Calculations on trigonal YScGaN3 [P3m1] with GW (G0W0 from PBE) yield a calculated smallest direct gap of 2.666 eV.
With GGA-PBEsol, we obtain for tetragonal NbVO4 [I41md] (uniaxial strain ∥ [001]: -4.5%) a net moment of 0.29 μB/atom.
As measured, unstrained CdO (rocksalt, Fm-3m) has a highest zone-centre phonon of 262 cm⁻¹ (infrared measurements). Calculations on zinc-blende cadmium oxide ((001) plane strained biaxially by +1.5%, remaining dimensions unchanged) with GGA-PBEsol (remark: without LO-TO splitting) yield a top optical phonon of 319 cm-1.
With PET-MAD-S 1.6+D3(BJ) (machine-learned potential), we obtain for hexagonal WSSe [P-6m2] ((0001) plane strained biaxially by +2.4%, remaining dimensions unchanged) an energy relative to the unstrained cell of 18.90 meV/atom and a mean in-plane stress, positive in tension of 6.238 GPa.
With PET-OMat-S (machine-learned potential), we obtain for cubic LaIn3 [Pm-3m] a shear modulus (Hill average) of 25.10 GPa, a Young's modulus (Hill average) of 64.06 GPa, an elastic constant C11 of 79.17 GPa, an elastic constant C12 of 31.98 GPa, an elastic constant C44 of 26.15 GPa and a Poisson's ratio (Hill average) of 0.276.
Calculations on CdZnS2 [P-4m2] (at 1.5 GPa) with PBE+D3 yield a volume of 21.9 Å³/atom.
With GGA-PBE, we obtain for tetragonal AlBN2 [P-4m2] ((100) biaxial strain, ε = +1%) a volume of 8.3 Å³/atom.
Calculations on 1T-TiSe2 [P-3m1] (-2% biaxial strain in the (0001) plane) with r²SCAN yield a density of states within about 0.2 eV of the Fermi level of 0.254 states/eV per atom and a mean Fermi velocity of 3.955 10⁵ m/s.
With GGA-PBEsol, we obtain for orthorhombic Li2PbHfSe4 [Pmm2] (at p = 2 GPa) (remark: doubtful: the gap is so narrow that the bands may be inverted) a hole mass (harmonic mean over directions) of 0.360 m_e.
Calculations on trigonal CdZrCSe [P3m1] with GGA-PBEsol (remark: doubtful) yield a hole mass (harmonic mean over directions) of 0.721 m_e.
In the lab, LaRu3Si2 (P63/m) shows a volume of 16.55 Å³/atom (diffraction). With SevenNet-0 (machine-learned potential), we obtain for hexagonal LaRu3Si2 [P6/mmm] (starting from the P63/mcm structure) a volume of 16.9 Å³/atom.
When HfO2 (monoclinic, P21/c) is measured, the smallest direct gap is 5.61 eV (powder, 300 K, diffuse reflectance). Calculations on cubic hafnium oxide [Fm-3m] with MS2 yield a calculated smallest direct gap of 3.996 eV.
Calculations on monoclinic Ti2PdCoSi4 [Pm] (at p = 3 GPa) with GGA-PBEsol yield a lattice constant a of 4.688 Å, a lattice constant b of 3.688 Å, a lattice constant c of 6.197 Å, a density of 5.793 g/cm³ and a mean distance to the nearest neighbour of 2.384 Å.
Calculations on orthorhombic PdNiB [Pmn21] with WC yield an energy of formation of -0.18 eV/atom.
With GGA-PBEsol, we obtain for orthorhombic Mn2Fe3 [Fmmm] (uniaxial strain ∥ [010]: -2.4%) a lattice constant a of 2.825 Å, a lattice constant b of 3.826 Å, a lattice constant c of 19.71 Å, a density of 8.652 g/cm³, a mean distance to the nearest neighbour of 2.376 Å and a shortest distance from Mn to its first shell of neighbours of 2.374 Å.
Calculations on tetragonal MgLuIn3Tl3 [P-4m2] ((001) biaxial strain, ε = +1%) with GGA-PBE yield a volume of 26.5 Å³/atom.
Calculations on trigonal InAl2P2As [P3m1] (+1.12% shear, axes [1-100] and [11-20]) with SevenNet-l3i5 (machine-learned potential) yield an energy relative to the unstrained cell of 0.326 meV/atom and a shear stress of 0.399 GPa.
Calculations on orthorhombic ordered Mg0.5Zn0.5O [Pmc21] with GGA-PBEsol yield an energy of formation of -2.11 eV/atom.
When KAgO (I4/mmm) is measured, a = 9.925, c = 5.458 Å (diffraction). When KAgO (tetragonal, I-4) is measured, the density is 4.04 g/cm³ (X-ray density). Calculations on tetragonal KAgO [I4/mmm] with r²SCAN yield a lattice constant a of 9.843 Å, a lattice constant c of 5.450 Å, a density of 4.100 g/cm³, a mean distance to the nearest neighbour of 2.261 Å, a shortest distance from Ag to its first shell of neighbours of 2.052 Å and a longest distance from Ag to its first shell of neighbours of 2.052 Å.
With PET-OMat-S (machine-learned potential), we obtain for trigonal MnVAs2 [P-3m1] a shear modulus (Hill average) of 56.63 GPa, a Young's modulus (Hill average) of 143.6 GPa, an elastic constant C11 of 132.6 GPa, an elastic constant C12 of 61.08 GPa, an elastic constant C13 of 102.5 GPa and an elastic constant C33 of 191.0 GPa.
With GGA-PBEsol, we obtain for tetragonal LaMnPS [P4/nmm] a net moment of 0.42 μB/atom.
Calculations on hexagonal tin antimonide (SnSb) [P-6m2] with MACE-MPA-0 (machine-learned potential) yield an energy of formation of 0.15 eV/atom.
With WC, we obtain for RuPt [P-6m2] (+1.5% biaxial strain in the (11-20) plane) a density of states within about 0.2 eV of the Fermi level of 1.455 states/eV per atom and a mean Fermi velocity of 3.505 10⁵ m/s.
Calculations on a sheet of Sb2S3 (+2% biaxial strain in its plane) with GGA-PBE yield an electron affinity of 4.88 eV.
With HSE06@PBE, we obtain for α-cesium lead iodide [Pm-3m] a calculated smallest direct gap of 1.960 eV.
With GGA-PBE, we obtain for monoclinic FeCoB2 [P21/m] (uniaxial strain ∥ [010]: -1.5%) a volume of 7.8 Å³/atom.
With GGA-PBEsol, we obtain for trigonal CoPdNi [P3m1] ((11-20) biaxial strain, ε = -3%) a net moment of 0.93 μB/atom.
Calculations on HfSnGe2O8 [Cm] (on the lattice of HfTiGe2O8) with GGA-PBE yield a mean electron mass of 0.36 m_e.
With WC, we obtain for Pb2TiNbO6 [P4/mmm] an energy of formation of -2.34 eV/atom.
With PET-OMat-S (machine-learned potential), we obtain for Sc2InGa2N5 [R3m] an elastic constant C44 of 73.05 GPa, a Poisson's ratio (Hill average) of 0.314, a longitudinal speed of sound in a polycrystal of 6.913 km/s, a transverse speed of sound in a polycrystal of 3.603 km/s and an elastic Debye temperature of 537.5 K.
With Stillinger-Weber (force field), we obtain for monoclinic ordered Cd0.625Zn0.375Te [Cm] a bulk modulus of 47 GPa.
Calculations on orthorhombic ordered Hf0.75Ti0.25O2 [Pmmm] with GGA-PBEsol yield a lattice constant a of 3.523 Å, a lattice constant b of 4.966 Å, a lattice constant c of 7.001 Å, a density of 9.645 g/cm³ and a mean distance to the nearest neighbour of 2.125 Å.